Computed values

Experimentally, undoped HfLaNO2 (Pnma) has a band gap of 3.35 eV. A neutral hafnium vacancy defect (VHf) in orthorhombic HfLaNO$_{2}$ (space group I2$_{1}$2$_{1}$2$_{1}$, No. 24) (calculated in a cell of 30 atoms) was studied in r²SCAN, where its calculated widest gap in the density of states around E$_{F}$ equals 2.037 eV and its calculated gap between the highest occupied and lowest unoccupied levels equals 0.000 eV.